Simulation summary

According to HISS, GaCd2AgS4 (Pmn2_1) (with r2SCAN cell and atomic positions) has a calculated band-gap energy of 2.72 eV. Experimentally, it has a band gap of 2.15 eV (300 K).